Calculated properties

Crystal & Space group & Case & Method & Result & experiment \\
\hline
Al$_{3}$Sc$_{2}$In$_{2}$N$_{7}$ & I4/mmm & +0.75% (001) biaxial strain & DFT (r2SCAN) & a-axis length 3.158 Å; lattice parameter c 30.14 Å; crystal density 5.508 g/cm^3; average nearest-neighbor distance 2.047 Å; min. N–1NN distance 1.900 Å; maximum distance from N to its first-shell neighbors 2.402 Å & - \\
NbW$_{2}$Mo$_{8}$ & C2/m & -0.8% (010) biaxial strain & DFT (r2SCAN) & a-axis length 9.930 Å; unit-cell edge length b 3.182 Å; lattice parameter c 11.33 Å; crystal density 11.81 g/cm^3; average nearest-neighbor distance 2.717 Å; min. Nb–1NN distance 2.748 Å & - \\
Sc$_{3}$Sn$_{3}$Si$_{2}$ & P$\bar{6}$2m & - & DFT (r2SCAN) & a-axis length 7.089 Å; lattice parameter c 3.880 Å; crystal density 5.380 g/cm^3; average nearest-neighbor distance 2.777 Å; min. Sc–1NN distance 2.912 Å; maximum distance from Sc to its first-shell neighbors 3.149 Å & - \\
Eu2BiSb2 & Immm & -1% uniaxial strain along [010] & DFT (PBEsol) & a-axis length 4.428 Å; unit-cell edge length b 7.603 Å; lattice parameter c 8.774 Å; crystal density 8.506 g/cm^3; average nearest-neighbor distance 3.172 Å; min. Bi–1NN distance 3.179 Å & - \\
Se & C2221 & - & rev-vdW-DF2 & a-axis length 5.384 Å; unit-cell edge length b 8.924 Å; lattice parameter c 4.699 Å; crystal density 4.646 g/cm^3; average nearest-neighbor distance 2.307 Å; min. Se–1NN distance 2.307 Å & Se (hexagonal, P3121): density = 4.8 g/cm³ (300 K) \\
C10H12N2 & P21/c & at 2 GPa & r2SCAN+D3(BJ) & a-axis length 4.818 Å; unit-cell edge length b 6.886 Å; lattice parameter c 10.96 Å; crystal density 1.470 g/cm^3; average nearest-neighbor distance 1.093 Å; min. H–1NN distance 1.014 Å & - \\
Na$_{3}$Ag$_{3}$Sb$_{2}$ & R$\bar{3}$m & - & hybrid DFT (HSE06) & a-axis length 5.779 Å; lattice parameter c 21.95 Å; crystal density 4.991 g/cm^3; average nearest-neighbor distance 2.964 Å & - \\
HfNi$_{4}$S$_{4}$ & I$\bar{4}$2m & +0.5% (110) biaxial strain & DFT (r2SCAN) & a-axis length 5.326 Å; lattice parameter c 10.47 Å; crystal density 6.058 g/cm^3; average nearest-neighbor distance 2.224 Å; min. Hf–1NN distance 2.392 Å; maximum distance from Hf to its first-shell neighbors 2.684 Å & - \\
Sn$_{4}$Ge$_{5}$Si$_{5}$ & R3m & +1% (0001) biaxial strain & DFT (r2SCAN) & a-axis length 4.184 Å; lattice parameter c 70.73 Å; crystal density 4.546 g/cm^3; average nearest-neighbor distance 2.504 Å; min. Ge–1NN distance 2.402 Å; maximum distance from Ge to its first-shell neighbors 2.650 Å & - \\
Cu2HfP2 & P-3m1 & -1% biaxial strain in the (0001) plane & DFT (r2SCAN) & a-axis length 3.744 Å; lattice parameter c 6.178 Å; crystal density 8.137 g/cm^3; average nearest-neighbor distance 2.357 Å; min. P–1NN distance 2.285 Å; maximum distance from P to its first-shell neighbors 2.647 Å & unstrained Cu2HfP2 (P-3m1): a = 3.799, c = 6.16 Å (powder) \\
C$_{2}$N$_{2}$O$_{6}$S$_{2}$ & C2/c & 1.5 GPa & r2SCAN+D3(BJ) & a-axis length 6.594 Å; unit-cell edge length b 7.651 Å; lattice parameter c 11.30 Å; crystal density 2.483 g/cm^3; average nearest-neighbor distance 1.350 Å; min. C–1NN distance 1.279 Å & - \\
Ta$_{2}$Co$_{12}$AlGa & I4/mmm & - & DFT (PBEsol) & a-axis length 5.097 Å; lattice parameter c 13.92 Å; crystal density 10.71 g/cm^3; average nearest-neighbor distance 2.480 Å & - \\
CuAuAl$_{2}$Se$_{4}$ & I$\bar{4}$ & - & hybrid DFT (HSE06) & a-axis length 5.756 Å; lattice parameter c 11.12 Å; crystal density 5.680 g/cm^3; average nearest-neighbor distance 2.433 Å; min. Au–1NN distance 2.604 Å; maximum distance from Au to its first-shell neighbors 2.604 Å & - \\
TiCoPtAl & I$\bar{4}$m2 & - & DFT (r2SCAN) & a-axis length 3.929 Å; lattice parameter c 7.026 Å; crystal density 10.07 g/cm^3; average nearest-neighbor distance 2.635 Å & - \\
PdNi2In & P4/mmm & +1% biaxial strain in the (001) plane & DFT (r2SCAN) & a-axis length 3.883 Å; lattice parameter c 3.707 Å; crystal density 10.06 g/cm^3; average nearest-neighbor distance 2.684 Å; min. In–1NN distance 2.684 Å; maximum distance from In to its first-shell neighbors 2.745 Å & - \\
Sc5HfN5 & C2/m & at 3 GPa & DFT (r2SCAN) & a-axis length 10.06 Å; unit-cell edge length b 4.479 Å; lattice parameter c 6.347 Å; crystal density 5.796 g/cm^3; average nearest-neighbor distance 2.202 Å; min. Hf–1NN distance 2.230 Å & - \\
In2AlGa2P4As & Cm & -2.4% uniaxial strain along [100] & hybrid DFT (HSE06) & a-axis length 20.31 Å; unit-cell edge length b 4.014 Å; lattice parameter c 5.737 Å; crystal density 4.384 g/cm^3; average nearest-neighbor distance 2.397 Å; min. In–1NN distance 2.525 Å & - \\
FeCo$_{3}$Ni$_{2}$ & Amm2 & - & DFT (PBEsol) & a-axis length 3.987 Å; unit-cell edge length b 2.455 Å; lattice parameter c 12.87 Å; crystal density 9.231 g/cm^3; average nearest-neighbor distance 2.445 Å & - \\
Ba$_{2}$Al$_{3}$GaSe$_{8}$ & Pm & - & hybrid DFT (HSE06) & a-axis length 6.231 Å; unit-cell edge length b 11.50 Å; lattice parameter c 6.514 Å; crystal density 4.280 g/cm^3; average nearest-neighbor distance 2.535 Å; β (conventional cell) 118.5 degrees & - \\
SnSi$_{7}$C$_{8}$ & R3m & +2% (0001) biaxial strain & DFT (r2SCAN) & a-axis length 3.202 Å; lattice parameter c 61.63 Å; crystal density 3.745 g/cm^3; average nearest-neighbor distance 1.899 Å; min. C–1NN distance 1.844 Å; maximum distance from C to its first-shell neighbors 2.058 Å & - \\
Sc$_{5}$Ag$_{4}$Zn & P4/mmm & -3% [110] uniaxial strain & DFT (r2SCAN) & a-axis length 3.329 Å; lattice parameter c 17.53 Å; crystal density 6.172 g/cm^3; average nearest-neighbor distance 2.896 Å; min. Zn–1NN distance 2.846 Å; maximum distance from Zn to its first-shell neighbors 2.904 Å & - \\
SnGeSeTe & Pm & - & r2SCAN+rVV10 & a-axis length 4.725 Å; unit-cell edge length b 4.104 Å; lattice parameter c 11.54 Å; crystal density 5.908 g/cm^3; average nearest-neighbor distance 2.701 Å; β (conventional cell) 90.54 degrees & - \\
HfTiRh$_{6}$ & P4/mmm & - & DFT (r2SCAN) & a-axis length 5.485 Å; lattice parameter c 3.853 Å; crystal density 12.09 g/cm^3; average nearest-neighbor distance 2.702 Å; min. Hf–1NN distance 2.742 Å; maximum distance from Hf to its first-shell neighbors 2.766 Å & - \\
AgIn$_{3}$As$_{2}$S$_{2}$ & P$\bar{4}$m2 & - & DFT (PBEsol) & a-axis length 4.204 Å; lattice parameter c 11.73 Å; crystal density 5.336 g/cm^3; average nearest-neighbor distance 2.552 Å & - \\
TaNb$_{2}$MoW$_{12}$ & Fmmm & 8 GPa & DFT (r2SCAN) & a-axis length 6.317 Å; unit-cell edge length b 8.960 Å; lattice parameter c 17.85 Å; crystal density 17.55 g/cm^3; average nearest-neighbor distance 2.720 Å; min. Ta–1NN distance 2.741 Å & - \\
La$_{4}$PtSe$_{3}$ & Cmmm & - & DFT (r2SCAN) & a-axis length 8.719 Å; unit-cell edge length b 12.41 Å; lattice parameter c 4.235 Å; crystal density 7.158 g/cm^3; average nearest-neighbor distance 3.004 Å; min. Se–1NN distance 3.039 Å & - \\
Ag$_{6}$AsPO$_{8}$ & R3 & - & DFT (r2SCAN) & a-axis length 8.593 Å; lattice parameter c 10.57 Å; crystal density 6.495 g/cm^3; average nearest-neighbor distance 1.859 Å; min. Ag–1NN distance 2.230 Å; maximum distance from Ag to its first-shell neighbors 2.515 Å & - \\
romarchite (stannous oxide) & - & +1.2% [110] uniaxial strain & r2SCAN+D3(BJ) & a-axis length 3.818 Å; lattice parameter c 4.766 Å; crystal density 6.440 g/cm^3; average nearest-neighbor distance 2.222 Å; min. O–1NN distance 2.222 Å; maximum distance from O to its first-shell neighbors 2.222 Å & unstrained SnO (tetragonal, P4/nmm): a = 3.802, c = 4.836 Å, density = 6.45 g/cm³ (298 K) \\
NbMoCo$_{10}$ & R$\bar{3}$ & - & DFT (PBEsol) & a-axis length 4.366 Å; lattice parameter c 24.46 Å; crystal density 9.601 g/cm^3; average nearest-neighbor distance 2.452 Å & - \\
CuGaSi$_{2}$O$_{6}$ & R3 & 5 GPa & hybrid DFT (HSE06) & a-axis length 4.718 Å; lattice parameter c 13.52 Å; crystal density 5.458 g/cm^3; average nearest-neighbor distance 1.795 Å; min. Ga–1NN distance 1.926 Å; maximum distance from Ga to its first-shell neighbors 2.110 Å & - \\
C16H11N3 & P-1 & - & HSE06+D3 & a-axis length 8.490 Å; unit-cell edge length b 8.691 Å; lattice parameter c 8.940 Å; crystal density 1.386 g/cm^3; average nearest-neighbor distance 1.159 Å; min. H–1NN distance 1.079 Å & - \\
cubic germanium monotelluride & - & 2 GPa & DFT (r2SCAN) & a-axis length 5.906 Å; crystal density 6.456 g/cm^3; average nearest-neighbor distance 2.953 Å; min. Ge–1NN distance 2.953 Å; maximum distance from Ge to its first-shell neighbors 2.953 Å; relative volume variation -3.410 % & GeTe (NaCl type, Fm-3m) at ambient pressure: a = 5.986 Å, density = 5.97 g/cm³ (solid at the melting point) \\